Simulation summary

Compound	Symmetry	System	Theory	Result	experiment
ordered In0.5Ga0.25Al0.25N	I-4	-	PBE0	calculated smallest direct gap 2.755 eV	-
CH2N4	P1	-	HISS	calculated smallest direct gap 7.409 eV	-
MgInAlTe4	I-4	-2% uniaxial strain along [100]	PBE0-1/3	calculated smallest direct gap 3.407 eV	-
rhombohedral Al4C3	-	-2% biaxial strain in the (10-10) plane	optB88-vdW	calculated smallest direct gap 1.988 eV	-
ZrAuAl	F-43m	-	PBEsol+SOC	calculated smallest direct gap 0.261 eV	-
ordered In0.2Al0.8Sb0.2As0.8	R3m	+0.5% biaxial strain in the (11-20) plane	DFT-PBEsol	calculated smallest direct gap 0.459 eV	-
SnGeSi2O8	Immm	-	B3LYP	calculated smallest direct gap 4.537 eV	-
AuIrS2	R-3m	-	hybrid DFT (HSE06)	calculated smallest direct gap 2.586 eV	-
Al4BNP4	R3m	-	hybrid DFT (HSE06)	calculated smallest direct gap 1.242 eV; hole mass (harmonic mean over directions) 0.415 m_e	-
1T-SnSe2	P-3m1	-	QSGW	calculated smallest direct gap 2.139 eV	smallest direct gap 1.62 eV (optical measurement)
FrCs2I3F6	C2/m	-	DFT (r2SCAN)	calculated smallest direct gap 3.259 eV	-
SrZrAs2O8	C2/m	at 12 GPa	LAK	calculated smallest direct gap 4.612 eV	-
FrAu3S2	P-3m1	on the lattice of FrAg3S2	hybrid DFT (HSE06)	calculated smallest direct gap 2.573 eV	-
Na2ThAu2Te4	C2/m	-	r²SCAN50	calculated smallest direct gap 3.236 eV	-
CdAt2	R-3m	-	rVV10	calculated smallest direct gap 1.105 eV	-
MgV2O6	Amm2	-	HISS	calculated smallest direct gap 4.676 eV	-
ordered Sc0.4In0.4Al0.2N	R3m	-	hybrid DFT (HSE06)	calculated smallest direct gap 3.458 eV	-
Ag2ZnCl4	I-4	-	DFT (r2SCAN)	calculated smallest direct gap 2.680 eV	-
KSeO2Br	P21/m	-	hybrid DFT (HSE06)	calculated smallest direct gap 2.720 eV	-
orthorhombic LaGaO3	-	-0.75% biaxial strain in the (001) plane	DFT (r2SCAN)	calculated smallest direct gap 4.501 eV	unstrained LaGaO3 (Pnma): band gap 4.4 eV
NaCdPO4	I-4	+1.5% biaxial strain in the (100) plane	hybrid DFT (HSE06)	calculated smallest direct gap 5.376 eV	-
PbMoSe4	I41/a	-	evGW@r²SCAN	calculated smallest direct gap 1.012 eV	-
Rb3YBr6	R-3	-	hybrid DFT (HSE06)	calculated smallest direct gap 5.651 eV	-
La3ScS6	P3m1	-	DFT-PBEsol	calculated smallest direct gap 1.793 eV	-